Simulation summary

At the rigid-ion Morse (force field) level, CaSnO3 (R-3) (-1.5% biaxial strain in the (0001) plane) shows a volume of 13.2 Å³ per atom. In the lab, unstrained CaSnO3 (R-3) shows a volume of 13.29 Å³/atom (diffraction).